Simulation summary

When aluminum arsenide [P4/nmm] is calculated with rev-vdW-DF2, the average volume per atom is 22.9 Å³ per atom. Measurements on AlAs (F-43m) find a volume of 22.67 Å³/atom (diffraction).